compound	space group	system	lab value	method	remark	result
ZB indium arsenide	-	C_As, 1 of 16 replaced	-	r2SCAN+rVV10	doubtful	ΔE_sub 3.21 eV
Pb3S2Se	C2/c	I_Se, 1 of 6 replaced	-	GGA-PBEsol	doubtful	ΔE_sub 0.07 eV
Y3Ge5 (yttrium germanide)	P-62c	Lu_Y, 1 of 12 replaced	-	r2SCAN meta-GGA	-	a 6.894 Å; c-axis lattice parameter 8.312 Å; mean dopant-site bond length (CN = 10) 3.086 Å; relative change in volume per atom -0.499 %
scheelite-type ScVO4	I41/a	-	ScVO4 (I41/amd): optical gap 3.49 eV (77 K, lowest band of the luminescence excitation spectrum)	B3LYP	-	calculated maximum gap around the Fermi energy 4.394 eV; calculated HOMO-LUMO gap 4.394 eV
Ca3LaY3Te8 (calcium lanthanum yttrium telluride)	R-3m	neutral Vac_Ca, supercell size: 30 atoms, reference: pure elements	-	r2SCAN+D3(BJ)-ATM	-	defect formation enthalpy ΔH_f 1.89 eV
Mg3GaAlN4 (magnesium gallium aluminum nitride)	Cc	neutral Vac_Mg (site 1 of 3), supercell size: 36 atoms, reference: pure elements	-	MACE-MPA-0 (machine-learned potential)	doubtful: a label or description may not fit the structure that was computed	defect formation enthalpy ΔH_f 2.00 eV
Sc2N (scandium nitride)	R-3m	neutral Vac_N (site 2 of 2), supercell size: 24 atoms, chemical potential limit: N-rich	-	WC	doubtful: it includes the strain energy of another functional's geometry	defect formation enthalpy ΔH_f 5.23 eV
MoGe2O6	C2/c	-	-	r2SCAN meta-GGA	-	calculated VBM–CBM gap 0.31 eV
NiGe4 (nickel germanide)	P4/nbm	-	-	vdW-DF-C09	doubtful: it includes the strain energy of another functional's geometry	formation energy per atom -0.02 eV atom⁻¹
Sc3VO6 (scandium vanadium oxide)	R-3	Hf_V (site 2 of 2), 1 of 4 replaced	-	WC	-	net spin magnetic moment per cell 7 Bohr magnetons; largest local magnetic moment (spin contribution) 2.129 Bohr magnetons
TiHf2NbO8 (titanium hafnium niobium oxide)	Cmmm	(100) surface, 10.1-Å-thick slab	-	HSE06 hybrid DFT	doubtful	EA 4.49 eV
Nb2Mo3Si10 (niobium molybdenum silicide)	Fmmm	(001) surface, 11.4-Å-thick slab	-	HSE06 hybrid DFT	doubtful: it includes the strain energy of another functional's geometry	surface formation energy 2.19 J/m²
ScSbS3	P21/m	-	-	DFT-LDA	doubtful: it includes the strain energy of another functional's geometry	formation energy per atom -1.18 eV atom⁻¹
CeCr2CSi2	P4/mmm	neutral Cr_Si, 24 atoms per supercell	-	HSE06 hybrid DFT	-	D(E) averaged from about 0.4 eV below to about 0.4 eV above E_F 0.611 states/eV per atom
Zr-Ta-Nb compound ZrTa3Nb4	P4/mmm	-	-	GGA-PBEsol	-	D(E) averaged from about 0.4 eV below to about 0.4 eV above E_F 1.462 states/eV per atom
In2GaAs2Sb	P-3m1	(10-10) surface, 3.4-Å-thick slab	-	r2SCAN meta-GGA	-	surface formation energy 0.65 J/m²
Ti5Te4 (titanium telluride)	I4/m	-	-	r2SCAN+SOC	doubtful: it includes the strain energy of another functional's geometry	formation energy per atom -0.77 eV atom⁻¹
La2Os4GaCu3C2	I4mm	-	-	r2SCAN+SOC	-	D(E) averaged from about 0.4 eV below to about 0.4 eV above E_F 0.548 states/eV per atom
Fr2GeP2	Ibam	Nb_Ge, with 10% niobium	-	r2SCAN meta-GGA	-	net spin magnetic moment per cell 1 Bohr magnetons; largest local magnetic moment (spin contribution) 0.529 Bohr magnetons
SnGe3	R-3m	Si substituting for Sn, 1 in 8	-	optB88-vdW	doubtful: it includes the strain energy of another functional's geometry	ΔE_sub 0.09 eV
Mn3Ge (manganese germanide)	Fm-3m	-	-	r2SCAN meta-GGA	doubtful: the cells may be in different spin or electronic states, so their differences needn't come from the stated change	mean atomic volume 12.9 A^3/atom
ordered CuTe0.5Se1.5	Cc	(010) surface, 11.4-Å-thick slab	-	TM	-	VBM depth below vacuum 4.70 eV
AuBiOS	Cmme	neutral Bi_S, supercell size: 32 atoms, reference: pure elements	-	PET-MAD-S 1.6 (machine-learned potential)	doubtful: the cell's symmetry or starting geometry may have kept it from a lower structure	defect formation enthalpy ΔH_f 2.47 eV
Ba-Cu-Ga compound BaCu2Ga5	C2/m	-	-	GGA-PBEsol	-	mean atomic volume 18.3 A^3/atom